Calculated properties

At the r2SCAN+rVV10 level, MgInAlTe$_{4}$ (I$\bar{4}$) shows a cell volume per atom of 34 Å³/atom.
At the r2SCAN+rVV10 level, Bi$_{2}$Te$_{3}$ (R3m) shows a cell volume per atom of 35 Å³/atom. Experimentally, Bi2Te3 (R-3m) has a volume of 33.87 Å³/atom (diffraction).
At the r2SCAN meta-GGA level, Sr$_{2}$Zr$_{7}$O$_{16}$ (R$\bar{3}$) shows a cell volume per atom of 13 Å³/atom.
At the r2SCAN meta-GGA level, ThCr2Si2-type BaPd$_{2}$As$_{2}$ shows a cell volume per atom of 21 Å³/atom.
At the r2SCAN+rVV10 level, trigonal HfMo$_{2}$O$_{8}$ (P$\bar{3}$1c) shows a cell volume per atom of 15 Å³/atom.
At the r2SCAN meta-GGA level, Ni$_{3}$P (Cmcm) shows a cell volume per atom of 11 Å³/atom. As measured, Ni3P (I-4) has a volume of 10.98 Å³/atom (diffraction).
According to r2SCAN+rVV10, Ba$_{4}$O$_{3}$ (P$\bar{4}$3m) has a cell volume per atom of 31 Å³/atom.
According to r2SCAN+rVV10, BiSeI (Pnma) has a cell volume per atom of 33 Å³/atom. In experiments on BiSeI (Pnma), the volume is 32.34 Å³/atom (293 K, diffraction).
According to r2SCAN meta-GGA, K$_{2}$Li(NH$_{2}$)$_{3}$ (P4$_{2}$/m) has a cell volume per atom of 11 Å³/atom. As measured, it has a volume of 11.52 Å³/atom (diffraction).
According to r2SCAN meta-GGA, BaMg$_{2}$(AsO$_{4}$)$_{2}$ (R$\bar{3}$) has a cell volume per atom of 13 Å³/atom.
According to r2SCAN meta-GGA, YCu$_{3}$(OH)$_{6}$Cl$_{3}$ (P$\bar{3}$m1) has a cell volume per atom of 12 Å³/atom.
At the r2SCAN meta-GGA level, BiPtSe (P2$_{1}$3) shows a cell volume per atom of 23 Å³/atom.
At the r2SCAN meta-GGA level, In$_{2}$Si$_{2}$O$_{7}$ (Fd$\bar{3}$m) shows a cell volume per atom of 10 Å³/atom. When In2Si2O7 (C2/m) is measured, the volume is 11.89 Å³/atom (300 K, diffraction).
According to r2SCAN+U, Ca$_{2}$TiTaO$_{6}$ (P2$_{1}$/m) has a cell volume per atom of 12 Å³/atom.
At the r2SCAN meta-GGA level, Zr$_{6}$N$_{5}$ (C2/m) shows a cell volume per atom of 13 Å³/atom.
At the r2SCAN meta-GGA level, MgCd$_{3}$O$_{4}$ (P$\bar{4}$3m) shows a cell volume per atom of 15 Å³/atom.